Calculated properties

LAK run on 3R-ZrCl2 [R3m] finished: enthalpy of formation = -2.00 eV atom⁻¹ [experiment: ZrCl2 (phase not stated): formation enthalpy = -502 kJ/mol (298.15 K)]
B3LYP run on Li2SO4·H2O [P2_1, monoclinic] finished: unit cell dimension a = 5.518 Å, b-axis lattice constant = 4.904 Å, c-axis length = 8.241 Å, β = 107.59 degrees [experiment: a = 5.455, b = 4.869, c = 8.176 Å (diffraction, on the paper's own axes)]
BLYP run on Rh2VSn [I4/mmm] (remark: in its own antiferromagnetic order) finished: net magnetization = 0.00 μ_B/atom
r2SCAN+rVV10 run on α-zinc molybdate finished: static dielectric constant ε0 = 8.3 [experiment: static permittivity = 8.67 (ceramic, microwave frequency)]